First-principles data

compound & space group & case & method & remark & result & observed \\
\hline
CaRbSbBr$_6$ & P312 & - & PET-MAD-S 1.6 (machine-learned potential) & - & c$_{44}$ 5.83 GPa; Poisson's ratio from the Hill-averaged bulk and shear moduli 0.325; polycrystalline longitudinal sound velocity 2.209 km/s; polycrystalline transverse sound velocity 1.124 km/s; Debye temperature Θ$_D$ from the average sound velocity 110.0 K & - \\
ZrSc$_4$O & C2/c & +1.5% strain applied along the [100] axis & PBEsol & - & calculated band gap 0.0 eV & - \\
AuCeOS & Cmme & +3.6% shear, axes [010] and [001] & PBEsol & - & ⟨d$_{NN}$⟩ 2.370 Å; minimum first-shell distance around Au 2.418 Å; longest Au bond length in the first coordination shell 2.418 Å & - \\
2H-TaS$_2$ & - & +1% biaxial strain in (0001), no Poisson relaxation & optB88-vdW & - & density of states within about 0.2 eV of the Fermi energy 0.846 states/eV per atom; energy difference ΔE with respect to the unstrained lattice 3.469 meV per atom; mean biaxial stress (tension positive) 2.610 GPa & - \\
CoMnGe & P$\bar{6}$2m & - & PBEsol+SOC & - & magnetic moment 1.3 μ_B/atom & CoMnGe (TiNiSi type, Pnma): saturation moment per atom = 1.38 μB (approximate) \\
SrPbCu2As2 & P-3m1 & - & PBEsol & - & calculated band gap 0.0 eV & - \\
C$_{10}$H$_6$S$_2$ & P$\bar{1}$ & 1 GPa & r2SCAN+D3(BJ) & - & effective mass of electrons 1.32 m_e & - \\
C$_6$H$_8$O$_5$ & P2/c & 3 GPa & r2SCAN+D3(BJ) & - & V/N 7 Å3/atom & C6H8O5 (P2/c) at ambient pressure: volume = 8.54 Å³/atom (203 K, diffraction) \\
Sc$_2$O$_3$ & Pbcn & - & PBEsol & - & effective mass of electrons 1.36 m_e & - \\
AgTi & Pm$\bar{3}$m & lattice fixed to that of TiRu & PBEsol+SOC & doubtful & magnetic moment 0.4 μ_B/atom & - \\
CdMnS$_2$ & P$\bar{4}$m2 & - & LDA (VWN) & not the ground state & magnetic moment 1.2 μ_B/atom & - \\
TaHfVO$_6$ & P4$_2$nm & - & SevenNet-l3i5 (machine-learned potential) & without LO-TO splitting & ω$_{max}$(Γ) 795 cm⁻¹ & - \\